Calculated properties

[GFN1-xTB (tight binding)] ordered Ge0.5Si2.5N4 (space group Pm, monoclinic), (010)-plane biaxial strain: +1.5%: V/N = 11.8 Å³ per atom
[r²SCAN] ordered Ge0.5Si0.5O2 (space group P312, trigonal): V/N = 16.5 Å³ per atom
[GGA-PBEsol] PbSiCSn (space group Cm, monoclinic) (remark: doubtful: the cell's symmetry or starting geometry may have kept it from a lower structure): V/N = 20.7 Å³ per atom
[PBE+D3(BJ)] zinc selenide (ZnSe) (space group P4/nmm, tetragonal), (001)-plane biaxial strain: -3%: V/N = 21.2 Å³ per atom; vs experiment: unstrained ZnSe (F-43m): volume = 22.76 Å³/atom (diffraction)
[r²SCAN] Ti4CuLiS8 (space group F-43m, cubic), +2% uniaxial strain parallel to [111]: V/N = 18.2 Å³ per atom
[r²SCAN] indium fluoride (InF3) (space group R-3c, rhombohedral), at p = 15 GPa: V/N = 11.7 Å³ per atom; vs experiment: InF3 (R-3c) at ambient pressure: volume = 15.19 Å³/atom (diffraction)
[LAK] WMoNi2 (space group Pmm2), +0.8% biaxial strain in the (100) plane: V/N = 13.6 Å³ per atom
[LDA] ScAlO3 (space group R3c), at 2 GPa: V/N = 9.3 Å³ per atom; vs experiment: ScAlO3 (Pnma) at ambient pressure: volume = 9.30 Å³/atom (diffraction)
[AM05] Li2TaNbO6 (space group R3), +1.6% biaxial strain in the (0001) plane: V/N = 10.9 Å³ per atom
[GGA-PBEsol] PdPtSi2 (space group Pmn21, orthorhombic), (100)-plane biaxial strain: +1.6%: V/N = 14.9 Å³ per atom
[GGA-PBEsol] Pb3Y (space group Pm-3m, cubic): V/N = 27.8 Å³ per atom; vs experiment: volume = 27.89 Å³/atom (diffraction)
[GGA-PBEsol] anti-Ruddlesden–Popper Ba4As2O: V/N = 32.5 Å³ per atom
[PET-OMat-S (machine-learned potential)] OsTaLi2O6 (space group R3, rhombohedral): V/N = 10.6 Å³ per atom
[GGA-PBEsol] ordered Ta0.5Nb0.5N (space group P-6m2, hexagonal), (10-10)-plane biaxial strain: +3.6%: V/N = 10.9 Å³ per atom
[PBE+D3(BJ)] ordered W0.25Mo0.75S0.75Se1.25 (space group P3m1, trigonal), (0001)-plane biaxial strain: +2.4%: V/N = 19.6 Å³ per atom
[PET-OMAD-S (machine-learned potential)] ordered In0.25Ga0.75N (space group P3m1, trigonal), (0001)-plane biaxial strain: +1%: V/N = 12.6 Å³ per atom